Simulation summary

LDA gives a sheet of NbMoS4 (C2/m) (2 layers) a theoretical band gap Eg of 0.0 eV.
MACE-MPA-0 (machine-learned potential) gives a neutral Si-on-Ni antisite defect (Si_Ni) in C14 Ni3SiW2 (36-atom simulation cell, with respect to the elemental phases) a defect formation energy of -0.7 eV.
r2SCAN+D3(BJ)-ATM gives the (010) surface of YScInN3 (Imm2) (7.1 Å film) a theoretical band gap Eg of 1.6 eV.
SevenNet-0 (machine-learned potential) predicts that Sc substituting for Ti in TiVC2 (P4/mmm) (1 in 8) has a substitution energy of 1.5 eV.
PET-OMat-S (machine-learned potential) predicts that Te substituting for Se (6-fold site) in Bi2Se (P-3m1) (1 in 12) has a substitution energy of 0.2 eV.
r2SCAN gives GeO8SiTi2 (#71) a unit-cell edge length a of 5.688 Å, a b of 6.306 Å and a c of 6.344 Å.
r2SCAN gives a (110)-oriented α-CuInSe2 surface (film thickness 12.2 Å) a VBM depth below vacuum of 5.1 eV. As measured, CuInSe2 (I-42d) has an ionisation energy of 5.65 eV (single crystal, (011) face, photoelectron spectroscopy).
rev-vdW-DF2 gives Te8I (C2) (far pair) a unit-cell edge length a of 7.782 Å, a b of 13.23 Å, a c of 11.91 Å and a d_min(I–I) of 4.286 Å.
PBE gives a (11-20)-oriented HgK4P2 surface (#166) (film thickness 14.0 Å) an electron affinity χ of 2.2 eV.
LDA gives a B substitutional on Ge (B_Ge) (next to 4 Ge) in Ge2Sn (#156) (sublattice concentration 1/16) a DOS within ~0.4 eV of EF of 0.121 states/eV per atom.
MACE-MPA-0+D3(BJ) (machine-learned potential) predicts that a neutral H interstitial in MgHgSeTe (R3m) (28-atom cell, from the pure elements) has a defect formation energy of 0.8 eV.
PBE+D3 gives a Sn substitutional on Ga (Sn_Ga) in AsGa4N3 (#215) (sublattice concentration 1/16) (remark: doubtful: it includes the strain energy of another functional's geometry) a substitution energy of 0.8 eV.
PBE gives a neutral H interstitial in NaH (I4/mmm) (under +1% of biaxial strain in the (001) plane, 32-atom cell) a greatest distance moved by any host atom of 0.768 Å.
r2SCAN predicts that a (11-20)-oriented AlGaSb2 surface (#160) (film thickness 13.2 Å) has a VBM depth below vacuum of 4.9 eV.
PBE predicts that CeNi2GaAs (Fmm2) has a theoretical band gap Eg of 0.0 eV.
LDA gives AlGaN2 (#156) a theoretical minimum direct band gap of 2.816 eV.